Simulation summary

r2SCAN run on TiNiC in P-62m finished: density of states within about 0.4 eV of the Fermi level = 0.474 states/eV per atom
TM run on MgYPd5P2 in P4/mmm, neutral Pd vacancy defect (14-fold site), 36-atom cell, from the pure elements (remark: doubtful: it includes the strain energy of another functional's geometry) finished: defect formation energy = 2.15 eV
r2SCAN run on HfTiMoPd in P4mm, neutral Mo vacancy defect, 32-atom cell finished: density of states within about 0.4 eV of the Fermi level = 0.726 states/eV per atom
PBEsol run on VNi2Ga in I4/mmm, Nb dopant on a vanadium site, 1 in 8 finished: lattice constant a = 4.064 Å, lattice constant c = 5.750 Å, mean distance from the doped site to its 14 nearest neighbours = 2.693 Å, change in volume per atom = 1.340 %
r2SCAN run on Sc4ZrAg3 in P4/mmm, Au dopant on an Ag site (14-fold site), 1 in 12 finished: lattice constant a = 3.315 Å, lattice constant c = 15.19 Å, mean distance from the doped site to its 14 nearest neighbours = 3.140 Å, change in volume per atom = -0.181 %
r2SCAN run on BaAlSiF in P4/nmm, (100) surface, 12.6 Å film finished: electron affinity = 3.16 eV
HSE06 run on InCu3O2 in Cmce (remark: doubtful: it includes the strain energy of another functional's geometry) finished: energy of formation = -0.47 eV/atom
PBEsol run on YIr2O6 in P-31m (remark: not the ground state) finished: transverse speed of sound in a polycrystal = 2.415 km/s, elastic Debye temperature = 350.7 K
HSE06 run on NaSr2O6At in Fm-3m finished: longitudinal speed of sound in a polycrystal = 5.058 km/s, transverse speed of sound in a polycrystal = 2.889 km/s, elastic Debye temperature = 394.1 K
rVV10 run on PbBi2S4 in R-3m finished: volume = 27.0 Å³/atom; vs experiment: PbBi2S4 (Pnma): volume 25.03 Å³/atom (diffraction)
PET-OMat-S (machine-learned potential) run on SrCoRuGe2 in I-4m2 finished: elastic constant C44 = 54.46 GPa, Poisson's ratio (Hill average) = 0.231, longitudinal speed of sound in a polycrystal = 4.482 km/s, transverse speed of sound in a polycrystal = 2.651 km/s, elastic Debye temperature = 328.4 K
r2SCAN+SOC run on Ta5Pt in C2/m (remark: doubtful: it includes the strain energy of another functional's geometry) finished: energy of formation = -0.30 eV/atom
PBEsol+D3(BJ) run on Ga2Al4N3P3 in P3m1, neutral N vacancy defect (site 1 of 3), 48-atom cell, from the pure elements (remark: doubtful: it includes the strain energy of another functional's geometry) finished: defect formation energy = 4.00 eV
GAM run on Pb4Sn3S5Se2 in Cm, neutral Li interstitial defect, 42-atom cell, from the pure elements (remark: doubtful: it includes the strain energy of another functional's geometry) finished: defect formation energy = 0.58 eV
optB88-vdW run on V2Pd in Fd-3m finished: density of states within about 0.4 eV of the Fermi level = 0.956 states/eV per atom
r2SCAN run on fergusonite lanthanum niobate in C2/c, P dopant on an O site (site 2 of 2), 1 in 16 finished: net spin moment of the cell = 1 μB, largest spin moment on one atom = 0.304 μB